First-principles data

At the Tersoff (force field) level, GeSi11 (Cm) (-2.4% biaxial strain in the (001) plane) shows a V/N of 19.6 Å3/atom.
According to GGA-PBE, orthorhombic Cu₃CoNi₂P₃ (copper cobalt nickel phosphide) (Amm2, no. 38) has a V/N of 12.0 Å3/atom.
According to r2SCAN+rVV10, ScGeBi3Se7 (P3m1) has a V/N of 26.9 Å3/atom.
According to GGA-PBEsol, L11 NiCu (P = 4.5 GPa) has a V/N of 10.5 Å3/atom.
According to r²SCAN, trigonal Mg₃SeTe₂ (P3m1, no. 156) has a V/N of 31.2 Å3/atom.
According to PBE+D3(BJ), HfPtTe4 (P2/m) has a V/N of 27.1 Å3/atom.
According to GFN1-xTB (tight binding), nevskite (BiSe) (P3̄m1, no. 164) has a V/N of 26.7 Å3/atom. Experiment gives BiSe (Fm-3m) a volume of 26.87 Å³/atom (diffraction).
At the PET-MAD-S 1.6 (machine-learned potential) level, cubic Li₂MgHg intermetallic (Fm3̄m, no. 225) shows a V/N of 17.6 Å3/atom.
At the rigid-ion Morse (force field) level, rock-salt NiO ((110) in-plane biaxial strain of -2%) shows a V/N of 9.0 Å3/atom. As measured, unstrained NiO (Fm-3m) has a volume of 9.12 Å³/atom (diffraction).
At the GGA-PBEsol level, rhombohedral CrVO₃ (chromium vanadium oxide) (R3c, no. 161) (remark: doubtful: two programs disagree under PBEsol) shows a V/N of 9.7 Å3/atom.
According to LDA, B2NP (P-6m2) has a V/N of 11.6 Å3/atom.
At the MACE-MPA-0 (machine-learned potential) level, trigonal TaGeC₂ (P3m1, no. 156) (P3m1-type order, 25% pairs of dissimilar atoms) shows a V/N of 13.1 Å3/atom.